DFT results

Formula, Symmetry, Case, Functional, Remark, Result, measured
monoclinic PtPd2Rh3O6, C2/m, -, optB88-vdW, doubtful: it includes the strain energy of another functional's geometry, mixing energy relative to RhPdO2 and RhPtO2 in the R-3m structure 1.057 meV atom⁻¹, -
tetragonal MgCs2I2Cl2, I4/mmm, -, r2SCAN+D3(BJ)-ATM, -, theoretical min. direct gap 4.118 eV, -
monoclinic In2KCsO2, Cm, -, r2SCAN meta-GGA, -, volume per atom 26 Å³ per atom, -
cubic Ag7Ni, Fm-3m, -, r2SCAN meta-GGA, -, λep 0.095; mean free path of electrons at room temperature 45.75 nm, -
orthorhombic SnRhIrMn, Pmmm, in the unit cell of MnCoIrSn, DFT-LDA, -, theoretical electronic band gap 0.0 eV, -
tetragonal Mo2TaTiGe2, P4mm, -, PBEsol+SOC, -, "near-Fermi-level density of states (DOS, window half-width ≈ 0.2 eV) 0.750 states/eV per atom", -
zinc-blende ZnSe, F-43m, "+2.25% uniaxial strain along [110], other dimensions held", r2SCAN meta-GGA, -, "energy difference ΔE with respect to the unstrained lattice 3.928 meV atom⁻¹; uniaxial stress (+ tensile, − compressive) 2.413 GPa", -
rhombohedral ordered Ba0.25Ca0.75Ge2, R32, -1.5% [0001] uniaxial strain, DFT-LDA, -, "energy difference ΔE with respect to the unstrained lattice 1.423 meV atom⁻¹; uniaxial stress (+ tensile, − compressive) -1.260 GPa", -
trigonal CoBaSiO6, P312, -, HSE12s, "not the ground state; doubtful: the run may have ended in a false, metastable or unconverged electronic or spin state", wavenumber of the lowest-lying optical phonon at the Brillouin zone centre (negative if imaginary) -1840 cm-1, -
monoclinic SnPbTeSe, P21/m, +2.4% [100]/[010] shear strain, r2SCAN meta-GGA, -, energy difference ΔE with respect to the unstrained lattice 1.649 meV atom⁻¹; shear stress σs 0.707 GPa, -
InGa3P2Bi2, P-4m2, -, PET-OMAD-S (machine-learned potential), -, single-crystal elastic constant C44 21.41 GPa; Poisson's ratio from the Hill-averaged bulk and shear moduli 0.356; longitudinal wave speed cL in a polycrystal 3.477 km/s; shear sound speed (polycrystalline) 1.645 km/s; θD^el 184.7 K, -
cubic HfMgF6, Fm-3m, -, PET-MAD-S 1.6 (machine-learned potential), -, longitudinal wave speed cL in a polycrystal 5.628 km/s; shear sound speed (polycrystalline) 3.084 km/s; θD^el 408.6 K, -
Ti3W5, C2, -, DFT-LDA, -, "near-Fermi-level density of states (DOS, window half-width ≈ 0.2 eV) 0.964 states/eV per atom", -
tetragonal Ni2YSi2, I4/mmm, -, HSE06 hybrid DFT, -, volume per atom 15 Å³ per atom, volume = 14.97 Å³/atom (diffraction)
cubic ordered CoSn0.25Si1.75, P-43m, -, PET-OMAD-S (machine-learned potential), -, shear sound speed (polycrystalline) 3.272 km/s; θD^el 460.5 K, -
FeCo2Zn, Fm-3m, -, PET-OMat-S (machine-learned potential), without LO-TO splitting, highest phonon wavenumber at q = 0 (without LO–TO splitting) 258 cm-1, -
tetragonal PbSn4Te5, I4, -, HSE06 hybrid DFT, -, formation energy per atom -0.3 eV/atom, -
wolframite NbInO4, -, at 8 gigapascals, HSE06 hybrid DFT, -, theoretical electronic band gap 5.1 eV, -
rhombohedral ordered Si0.3Ge0.7, R3m, (0001)-plane biaxial strain: +2%, r2SCAN meta-GGA, -, lattice parameter a 4.038 Å; c-axis lattice parameter 48.15 Å; crystal density 4.342 g/cc; mean NN distance 2.427 Å; shortest bond length from Ge to its first coordination sphere 2.401 Å; distance from Ge to its farthest first-shell neighbor 2.469 Å, -
cubic AlIr2Si, Fm-3m, -, HSE06 hybrid DFT, -, "near-Fermi-level density of states (DOS, window half-width ≈ 0.2 eV) 0.941 states/eV per atom; Fermi-surface average of vF 2.987 10⁵ m/s", -
rhombohedral SrRaO2, R-3m, -, r2SCAN+D3(BJ), -, volume per atom 20 Å³ per atom, -
NbV3O10, Pm, -, r2SCAN+D3(BJ), -, directionally averaged hole effective mass (harmonic mean) 2.628 m_e; maximum zone-centre phonon frequency ω_max of the modelled cell 1097 cm-1, -
monoclinic ThMgLi2Te4, P2/m, -, HSE06 hybrid DFT, -, formation energy per atom -1.2 eV/atom, -
trigonal Mo2W2NbC5, P3m1, -, DFT (PBEsol), -, single-crystal elastic constant C33 886.2 GPa; single-crystal elastic constant C44 237.8 GPa; Poisson's ratio from the Hill-averaged bulk and shear moduli 0.236; longitudinal wave speed cL in a polycrystal 7.725 km/s; shear sound speed (polycrystalline) 4.539 km/s; θD^el 685.6 K, -
trigonal ScRbSbH, P3m1, -, DFT (PBEsol), doubtful, directionally averaged hole effective mass (harmonic mean) 1.153 m_e, -
monoclinic ZnHOF, Cm, -, HSE06 hybrid DFT, -, theoretical electronic band gap 5.2 eV, "ZnHOF (Pna21): optical gap = 3.6 eV (298 K, direct transition assumed, UV-Vis Tauc plot)"
tetragonal In2Au4YLa5, I4mm, -, HSE06 hybrid DFT, -, volume per atom 28 Å³ per atom, -
tetragonal CoTa3, P4/mmm, -, EAM (force field), -, single-crystal elastic constant C44 78.70 GPa; Poisson's ratio from the Hill-averaged bulk and shear moduli 0.355; longitudinal wave speed cL in a polycrystal 3.863 km/s; shear sound speed (polycrystalline) 1.831 km/s; θD^el 242.4 K, -
tetragonal NiPdZrSi2, I-4m2, -, SevenNet-0 (machine-learned potential), without LO-TO splitting, highest phonon wavenumber at q = 0 (without LO–TO splitting) 527 cm-1, -
tetragonal Zn3MnBa4Ge4, I-42m, -, r2SCAN meta-GGA, -, "near-Fermi-level density of states (DOS, window half-width ≈ 0.4 eV) 0.187 states/eV per atom; spin polarization near EF 13.50 %; largest local spin magnetic moment μ_spin 4.201 μ_B", -
cubic Tl2PdF6, Fm-3m, -, SevenNet-l3i5 (machine-learned potential), -, volume per atom 18 Å³ per atom, -
orthorhombic In3Pd3Pt3Sc2Zr, Imm2, -, DFT (PBEsol), doubtful: the cell and its end members may not have kept one structure, mixing energy relative to ScPtPdIn and ZrPtPdIn in the F-43m structure -0.696 meV atom⁻¹, -